Bi2Se2Te (Immm), (100) surface, 12.7 Å film | HSE12s | theoretical band gap: 1.4 eV; vs experimental value: bulk Bi2Se2Te (alloy, R-3m): band gap 0.25 eV (ARPES at 10-80 K)
LT-TiPtGe, Sc$_{\mathrm{Pt}}$ center, 1 in 8 | MACE-MPA-0 (machine-learned potential) | substitution energy: 4.4 eV
NiAgCu2 (R3m), (11-20) surface, 7.9 Å film | r2SCAN | work function: 4.2 eV
ZnMn$_{3}$O$_{7}$ (No. 148), Cd$_{\mathrm{Zn}}$ center, 1 in 4 | r2SCAN (remark: not the ground state) | net spin moment of the cell: 36 μB | largest spin moment on one atom: 2.648 μB
BaScAuTe$_{3}$(001) surface (No. 11), 9.6 Å film | rev-vdW-DF2 | electron affinity: 4.1 eV
Rh$_{3}$NiGa$_{2}$ (No. 164) | r2SCAN | volume: 13 Å³/atom
Hf$_{2}$Ti$_{4}$In$_{2}$C (No. 139) | r2SCAN+SOC (remark: doubtful: it includes the strain energy of another functional's geometry) | formation energy: -0.4 eV/atom
RuAsO$_{4}$ (No. 109), S$_{\mathrm{O}}$ center (next to 2 As and 1 Ru), 1 in 16 | MACE-MPA-0 (machine-learned potential) | substitution energy: 2.8 eV
AgBi$_{2}$Se$_{3}$Cl(010) surface (No. 11), 6.1 Å film | MS1 | ionization energy: 5.4 eV
Ag$_{4}$TeO$_{4}$S (No. 198), Sn$_{\mathrm{S}}$ center, 1 in 4 | PBEsol | substitution energy: 3.6 eV
layered LiRhO$_{2}$(11$\bar{2}$0) surface (No. 166), 7.6 Å film | HSE06 | ionization energy: 4.8 eV
GaAl$_{7}$P$_{4}$As$_{4}$ (No. 1), V$_{\mathrm{P}}^{0}$ center (site 4 of 4), 32-atom cell | r2SCAN (remark: doubtful) | net spin moment of the cell: 0.333 μB | largest spin moment on one atom: 0.046 μB
Nb$_{8}$Ir(100) surface (No. 139), 4.8 Å film | r2SCAN+SOC | surface energy: 2.8 J/m2
NbIrCo$_{4}$ (No. 216), V$_{\mathrm{Co}}^{0}$ center, 24-atom cell | HSE06 | largest spin moment on one atom: 2.218 μB
La3Ni2N3P2 (I4/mmm), neutral N vacancy (next to 6 La), 50-atom cell | r2SCAN | density of states within about 0.4 eV of the Fermi level: 0.273 states/eV per atom | spin polarisation near the Fermi level: -3.66 % | net spin moment of the cell: 0.989 μB | largest spin moment on one atom: 0.034 μB
Ir$_{2}$Ni$_{3}$(10$\bar{1}$1) surface (No. 166), 6.8 Å film | PBEsol | theoretical band gap: 0.0 eV
YAgS$_{2}$(11$\bar{2}$0) surface (No. 156), 4.0 Å film | r2SCAN+D3(BJ)-ATM | surface energy: 0.7 J/m2
Fe$_{7}$Co (No. 166) | PBEsol | density of states within about 0.4 eV of the Fermi level: 0.862 states/eV per atom | spin polarisation near the Fermi level: 22.83 % | largest spin moment on one atom: 2.453 μB
MoAlN$_{2}$ (No. 156) | HSE06 | density of states within about 0.4 eV of the Fermi level: 0.508 states/eV per atom
InAl$_{5}$ (No. 123), Zn$_{\mathrm{Al}}$ center (site 1 of 3), 1 in 20 | HSE06 (remark: doubtful: the k-mesh, or the interpolation on it, may be too coarse) | substitution energy: 0.0 eV
BiSbSeTe$_{2}$, Sn$_{\mathrm{Sb}}$ center in a sheet, 1 in 7 | r2SCAN | net spin moment of the cell: 1 μB | largest spin moment on one atom: 0.158 μB
HfOsAs (P-62m) | MACE-MPA-0 (machine-learned potential) | volume: 17 Å³/atom
mitrofanovite Pt$_{3}$Te$_{4}$ (No. 166), Fe$_{\mathrm{Pt}}$ center (next to 3 Pt and 3 Te), 1 in 12 | PBEsol | density of states within about 0.4 eV of the Fermi level: 0.407 states/eV per atom | spin polarisation near the Fermi level: -15.66 % | net spin moment of the cell: 2.474 μB | largest spin moment on one atom: 2.430 μB
ordered YAs$_{0.2}$Sb$_{0.8}$(110) surface (No. 139), 12.1 Å film | SevenNet-0 (machine-learned potential) | surface energy: 0.5 J/m2